Computed values

With DFT-r2SCAN, we obtain for Cs2SeCl4Br2 (I4/mmm) ((001) plane strained biaxially by -1.5%) a volume of 32 Å³ per atom.

Calculations on CdCo2P2 (I4/mmm) ((100) plane strained biaxially by +1.5%) with r²SCAN+SOC yield a volume of 13 Å³ per atom.

Calculations on AlSe2 (C2/m) with rVV10 yield a volume of 23 Å³ per atom.

Calculations on RbAu3Te2 (P-3m1) with DFT-r2SCAN yield a volume of 34 Å³ per atom.

With DFT-HSE06, we obtain for ScInW2O8 (P-3m1) a volume of 19 Å³ per atom.

Calculations on PbZn3Te2Se2 (Cmm2) with PET-OMat-S (machine-learned potential) yield a volume of 29 Å³ per atom.

With DFT-HSE06, we obtain for Fe3Pt3Sb2As (P-6) a volume of 18 Å³ per atom.

With HSEsol, we obtain for Er2ScInO (P4/mmm) (remark: doubtful) a volume of 19 Å³ per atom.

Calculations on In2B2PAs3 (Cm) with DFT-HSE06 yield a volume of 19 Å³ per atom.

Calculations on NbVN2 (P3m1) with MS-PBEl yield a volume of 12 Å³ per atom.

With GFN1-xTB (tight binding), we obtain for zinc-blende SiGe (F-43m) a volume of 23 Å³ per atom.

With DFT-HSE06, we obtain for chalcopyrite silver indium diselenide ((110) plane strained biaxially by +0.5%) a volume of 28 Å³ per atom. Experiment gives unstrained AgInSe2 (I-42d) a volume of 27.27 Å³/atom (diffraction).

Calculations on TiNbSn2As2 (P4mm) with DFT-r2SCAN yield a volume of 20 Å³ per atom.

With DFT-r2SCAN, we obtain for SrY3Zn2 (P4/mmm) a volume of 29 Å³ per atom.

With DFT-r2SCAN, we obtain for Ba2CaSnTe4 (P2/m) a volume of 38 Å³ per atom.

With PET-MAD-S 1.6 (machine-learned potential), we obtain for NaNCO (R3m) (at 2.5 GPa) a volume of 13 Å³ per atom. In the lab, NaNCO (R3m) at ambient pressure shows a volume of 13.93 Å³/atom (diffraction).

With MACE-MPA-0 (machine-learned potential), we obtain for TiCu3 (Pm-3m) a volume of 13 Å³ per atom.

Calculations on YCoAl2 (Cmcm) with PET-OMat-S (machine-learned potential) yield a volume of 18 Å³ per atom.

With SCAN+rVV10, we obtain for Sr2In2O5 (P4/mmm) a volume of 15 Å³ per atom. Experiment gives Sr2In2O5 (Ima2) a volume of 15.46 Å³/atom (diffraction).

Calculations on Ge2W (I4/mmm) with HISS yield a volume of 15 Å³ per atom.

Calculations on SbAlO3 (Pm-3m) with DFT-PBEsol yield a volume of 10 Å³ per atom.

Calculations on Ca4SbCl5 (Immm) with DFT-PBEsol yield a volume of 27 Å³ per atom.

With DFT-r2SCAN, we obtain for TiPS (P4/nmm) a volume of 15 Å³ per atom.

Calculations on V5Ga (Cmmm) with DFT-PBEsol yield a volume of 13 Å³ per atom.